First-principles data

Nb5Mo (Cmmm) by optB88-vdW => average DOS within approximately ±0.2 eV of the Fermi level 1.291 states/eV per atom
Mo8Ru (I4/mmm) by DFT (r2SCAN) => average DOS within approximately ±0.2 eV of the Fermi level 0.827 states/eV per atom, GH 115.9 GPa, Hill-averaged Young's modulus 304.8 GPa, elastic stiffness c11 468.7 GPa, elastic stiffness c12 176.2 GPa, elastic stiffness c13 177.9 GPa
Mn2CoSn (F-43m) by DFT (r2SCAN) => average DOS within approximately ±0.2 eV of the Fermi level 0.222 states/eV per atom, Fermi velocity averaged over the Fermi surface 7.747 10⁵ m/s, spin polarization near EF 47.67 %, highest spin magnetic moment among all atomic sites 3.831 μ_B
MoPt3 (Pm-3m) by hybrid DFT (HSE06) => average DOS within approximately ±0.2 eV of the Fermi level 0.556 states/eV per atom, spin polarization near EF 72.33 %, highest spin magnetic moment among all atomic sites 1.892 μ_B
ScHf3C2Te2 (P3m1) by DFT (PBEsol) => average DOS within approximately ±0.2 eV of the Fermi level 0.304 states/eV per atom
Ca2MgHgSb4 (I-4m2) by hybrid DFT (HSE06) (remark: doubtful: the k-mesh, or the interpolation on it, may be too coarse) => average DOS within approximately ±0.2 eV of the Fermi level 0.095 states/eV per atom
YPtPO (P4/nmm) by PBEsol+SOC => average DOS within approximately ±0.2 eV of the Fermi level 0.356 states/eV per atom
Ti2AlN MAX phase, (11-20) in-plane biaxial strain of +1.5%, no out-of-plane cell relaxation by BLYP => average DOS within approximately ±0.2 eV of the Fermi level 0.490 states/eV per atom
CaAg2Si2 (I4/mmm), (100) in-plane biaxial strain of +2.4%, no out-of-plane cell relaxation by OFR2 => average DOS within approximately ±0.2 eV of the Fermi level 0.299 states/eV per atom
Y2Rh2Co (Immm), at p = 15 GPa by DFT (r2SCAN) => average DOS within approximately ±0.2 eV of the Fermi level 0.576 states/eV per atom, spin polarization near EF -24.17 %, highest spin magnetic moment among all atomic sites 1.875 μ_B
strontium cobalt tungstate (Fm-3m), same cell size and shape as Ba2CoWO6 by DFT (r2SCAN) => average DOS within approximately ±0.2 eV of the Fermi level 0.502 states/eV per atom, spin polarization near EF -100 %, highest spin magnetic moment among all atomic sites 2.705 μ_B [expt.: unstrained Sr2CoWO6 (P21/c): ordered moment 2.35 μB (powder, for Co, 4 K, neutron diffraction)]
MoAg (R-3m) by hybrid DFT (HSE06) => average DOS within approximately ±0.2 eV of the Fermi level 0.544 states/eV per atom, Fermi velocity averaged over the Fermi surface 8.503 10⁵ m/s
Cu5AuSn2 (Amm2), biaxial ε∥ = -0.75%, (001) plane by DFT (PBEsol) => average DOS within approximately ±0.2 eV of the Fermi level 0.255 states/eV per atom, energy relative to the unstrained structure 0.794 meV/atom, mean in-plane normal stress in the tension-positive convention -1.118 GPa
Bi2RuFeO6 (P4/mmm) by MS2 (remark: doubtful: the run may have ended in a false, metastable or unconverged electronic or spin state) => average DOS within approximately ±0.2 eV of the Fermi level 0.543 states/eV per atom, spin polarization near EF -88.48 %, highest spin magnetic moment among all atomic sites 1.106 μ_B
TiPd3 (Pmmn), (001) in-plane biaxial strain of +3%, no out-of-plane cell relaxation by SOGGA (remark: doubtful: the average over energy may be far from the value at the Fermi level itself, and can even change the other way) => average DOS within approximately ±0.2 eV of the Fermi level 0.545 states/eV per atom
KRuO3 (P21/m) by DFT (LDA) => average DOS within approximately ±0.2 eV of the Fermi level 0.616 states/eV per atom, spin polarization near EF -2.03 %, highest spin magnetic moment among all atomic sites 0.072 μ_B
Sc5CoGa4 (P4/mmm), -3% biaxial strain in the (001) plane, other dimensions held by DFT (LDA) => average DOS within approximately ±0.2 eV of the Fermi level 0.491 states/eV per atom, spin polarization near EF -0.21 %, highest spin magnetic moment among all atomic sites 0.408 μ_B
Ta4Mo (R-3m) by DFT (PBEsol) => average DOS within approximately ±0.2 eV of the Fermi level 1.053 states/eV per atom, GH 72.56 GPa, Hill-averaged Young's modulus 196.2 GPa, elastic stiffness c11 310.1 GPa, elastic stiffness c12 181.8 GPa, elastic stiffness c13 167.7 GPa
Ni4In3Sn2Sb (P3m1), -3.6% biaxial strain in the (0001) plane, other dimensions held by WC => average DOS within approximately ±0.2 eV of the Fermi level 0.352 states/eV per atom
Ti2Cu3Al (Cmmm) by PBEsol+SOC => average DOS within approximately ±0.2 eV of the Fermi level 0.787 states/eV per atom, highest spin magnetic moment among all atomic sites 0.458 μ_B, maximum absolute site-resolved orbital moment m_orb 0.003 μ_B
MnAu2Sn (Fm-3m), +1.5% strain along the [111] axis, no transverse cell relaxation by MS2 => average DOS within approximately ±0.2 eV of the Fermi level 0.263 states/eV per atom, Fermi velocity averaged over the Fermi surface 9.170 10⁵ m/s, spin polarization near EF -33.83 %, highest spin magnetic moment among all atomic sites 4.003 μ_B, energy relative to the unstrained structure 1.797 meV/atom, stress along the uniaxial loading direction (positive for tension) 2.163 GPa
Sc2SiSe (R-3m), -1.5% uniaxial strain along [11-20] by hybrid DFT (HSE06) => average DOS within approximately ±0.2 eV of the Fermi level 0.142 states/eV per atom
Fe4CoIn2 (R-3m), +0.75% uniaxial strain along [0001] by DFT (PBEsol) => average DOS within approximately ±0.2 eV of the Fermi level 0.660 states/eV per atom, spin polarization near EF -18.46 %, highest spin magnetic moment among all atomic sites 2.430 μ_B, energy relative to the unstrained structure 0.474 meV/atom, stress along the uniaxial loading direction (positive for tension) 1.538 GPa
La2MnCo3P4 (P-4m2), same cell size and shape as La2MnIr3P4 by SCAN+rVV10 => average DOS within approximately ±0.2 eV of the Fermi level 0.537 states/eV per atom, spin polarization near EF -34.17 %, highest spin magnetic moment among all atomic sites 3.710 μ_B
α-molybdenum diboride (P6/mmm), biaxial ε∥ = -3%, (11-20) plane by optB88-vdW => average DOS within approximately ±0.2 eV of the Fermi level 0.480 states/eV per atom, Fermi velocity averaged over the Fermi surface 6.598 10⁵ m/s, energy relative to the unstrained structure 32.50 meV/atom, mean in-plane normal stress in the tension-positive convention -20.19 GPa
BaIr2Ga5 (Immm) by TM => average DOS within approximately ±0.2 eV of the Fermi level 0.427 states/eV per atom
Sc3PtAu2 (P4/mmm), on the lattice of Sc3PtNi2 by DFT (PBEsol) (remark: doubtful) => average DOS within approximately ±0.2 eV of the Fermi level 0.734 states/eV per atom
PdNiInSn (P4mm), -1.2% uniaxial strain along [001] by DFT (PBEsol) => average DOS within approximately ±0.2 eV of the Fermi level 0.370 states/eV per atom, Fermi velocity averaged over the Fermi surface 6.706 10⁵ m/s, energy relative to the unstrained structure 1.323 meV/atom, stress along the uniaxial loading direction (positive for tension) -1.899 GPa
LaPd5 (F-43m) by vdW-DF-cx => average DOS within approximately ±0.2 eV of the Fermi level 0.881 states/eV per atom
PdRu5Ge3 (Amm2) by DFT (LDA) => average DOS within approximately ±0.2 eV of the Fermi level 0.926 states/eV per atom
Sc3PBi2 (P-3m1) by DFT (r2SCAN) => average DOS within approximately ±0.2 eV of the Fermi level 0.251 states/eV per atom
TlGaSTe (P3m1), (0001) in-plane biaxial strain of +3%, no out-of-plane cell relaxation by vdW-DF3-opt1 => average DOS within approximately ±0.2 eV of the Fermi level 0.114 states/eV per atom, energy relative to the unstrained structure 10.16 meV/atom, mean in-plane normal stress in the tension-positive convention 1.963 GPa